DFT results

DFT-r2SCAN predicts that PbLi4O4 [C2] has a volume of 11.1 Å³/atom. As measured, PbLi4O4 (Cmcm) has a volume of 10.99 Å³/atom (diffraction). DFT-r2SCAN predicts that NiLi2F4 [P4_122] has a volume of 10.1 Å³/atom. DFT-r2SCAN predicts that IrScSi2 [Pnma] has a volume of 15.2 Å³/atom. DFT-r2SCAN gives BaNi5P3 [Cmcm] a volume of 14.0 Å³/atom. r2SCAN+U+rVV10 predicts that Rb2MgCrCl6 [P4/mmm] has a volume of 24.5 Å³/atom. DFT-r2SCAN predicts that V5CdRb4O15Cl [P4] has a volume of 17.9 Å³/atom. When it is measured, the volume is 17.76 Å³/atom (diffraction). HSE06+D3 predicts that TiNa2Se3 [C2/m] has a volume of 20.9 Å³/atom. r2SCAN+U predicts that MoMgLiF6 [Cm] has a volume of 12.1 Å³/atom.